Calculated properties

formula	space group	case	functional	remark	largest local spin magnetic moment μ_spin [μB]	measured
TlMo2O2Cl7	Pmmn	-	r²SCAN+rVV10	-	0.855	-
Al26TeP27	F-43m	-	PBEsol	doubtful	0.033	-
orthorhombic Ba2SiO4	Pnma	Nb_Si defect, 1 in 4	PBEsol	doubtful: two programs disagree under PBEsol	0.186	-
chalcopyrite CuAlS2	I-42d	Au substituting for Al, 1 in 8	vdW-DF-cx	-	0.000	-
Ba2LaRuO6	R-3	Zn substituting for Ru, 1 in 4	r²SCAN+rVV10	not the ground state	1.616	-
Mg3CdZn3O7	Cm	neutral Mg vacancy (site 1 of 3), 28-atom cell	vdW-DF2	-	0.464	-
MnFe2Ni3	P4/mmm	Cu_Ni defect (site 3 of 4), 16.7% Cu	HSE12s	-	4.004	-
kagome-staircase Ni3V2O8	-	-	TM	-	1.582	ordered moment = 2.28 μB (single crystal, for Ni, 0.1 K, single-crystal neutron diffraction)
rhombohedral KNbO3	R3m	Mn substituting for Nb, 1 in 7	AM05	-	2.539	-
NaPrO2(001) surface	I41/amd	5.4 Å film	TASK	-	1.864	-
Ca4Cu3AgCo2O4S4	C222	-	BEEF-vdW	doubtful	1.465	-
BaVF6(11-20) surface	R-3	7.4 Å film	HSE06	-	0.961	-